monoclinic cupric sulfate (C2/c, monoclinic) by LC-ωPBE → highest spin moment of any atom 0.767 μ_B [expt.: CuSO4 (Pnma): ordered moment = 1 μB (for Cu, roughly, by neutron diffraction)]
monoclinic Al7GaP2As6 (Pm, monoclinic), under biaxial strain of -1% in the (100) plane by GFN1-xTB (tight binding) → V/N 22 Å^3/atom